Simulation summary

## calcite-type gallium borate
DFT-PBEsol results
magnetic moment: 0.00 μB/atom

## Sc$_{5}$Zr$_{3}$N$_{8}$ in R-3m, rhombohedral
DFT-r2SCAN results
magnetic moment: 0.00 μB/atom

## Hf$_{36}$GaSn$_{18}$P$_{17}$ in P-3m1, trigonal
DFT-r2SCAN results
magnetic moment: 0.00 μB/atom

## ScInTe$_{3}$ in Cmc2$_{1}$, orthorhombic
DFT-HSE06 results
magnetic moment: 0.00 μB/atom

## scheelite-type silver perrhenate
r2SCAN+rVV10 results
magnetic moment: 0.00 μB/atom

## Mg15HgSn16As16P16 in C2
HSEsol results
magnetic moment: 0.00 μB/atom

## YMgCo$_{2}$Ni$_{2}$ in Imm2, orthorhombic
r2SCAN+rVV10 results
magnetic moment: 0.56 μB/atom

## In7VSe20 in P1
r2SCAN+rVV10 results
magnetic moment: 0.00 μB/atom

## V6GeSi in Pm-3
DFT-PBEsol results
magnetic moment: 0.00 μB/atom

## Ca2Ag5Zn5 in Cmmm
r2SCAN+rVV10 results
magnetic moment: 0.00 μB/atom

## Sc2SbI2 in R-3m
r2SCAN+rVV10 results
magnetic moment: 0.00 μB/atom

## Ba$_{3}$Ga$_{3}$Ge$_{2}$TaO$_{14}$ in P321, trigonal
DFT-HSE06 results
magnetic moment: 0.00 μB/atom

## WS$_{5}$ in Cmcm, orthorhombic
rev-vdW-DF2 results
magnetic moment: 0.00 μB/atom

## FeGa$_{2}$F$_{9}$ in P-3c1, trigonal
HSEsol results
magnetic moment: 0.00 μB/atom

## In$_{5}$As$_{3}$Se$_{3}$ in P31m, trigonal
DFT-r2SCAN results
magnetic moment: 0.00 μB/atom

## Ni$_{2}$Pt in I4$_{1}$/amd, tetragonal
DFT-r2SCAN results
magnetic moment: 0.70 μB/atom

## MgV$_{47}$N$_{24}$ in Cm, monoclinic
DFT-r2SCAN results
magnetic moment: 0.00 μB/atom

## Ni3RhSi2 in Pmc21
DFT-r2SCAN results
magnetic moment: 0.00 μB/atom

## Rb$_{2}$Sc$_{2}$B$_{2}$TeO$_{10}$ in P2$_{1}$/c, monoclinic
DFT-r2SCAN results
magnetic moment: 0.00 μB/atom

## AgSn$_{4}$ in Ccce, orthorhombic
DFT-r2SCAN results
magnetic moment: 0.00 μB/atom

## C-type yttrium oxide
DFT-r2SCAN results
magnetic moment: 0.00 μB/atom

## ErAsSe in Pnma, orthorhombic
vdW-DF3-opt2 results
remark: 4f moments left out
magnetic moment: 0.00 μB/atom

## Ir$_{2}$MnSi in I4/mmm, tetragonal
DFT-r2SCAN results
magnetic moment: 0.00 μB/atom

## zircon-type gadolinium chromate(V)
DFT-r2SCAN results
remark: the magnetic order is undecided
magnetic moment: 0.17 μB/atom
expt.: saturation moment per atom = 1.312 μB (powder, 4 K, SQUID magnetometry at 9 T)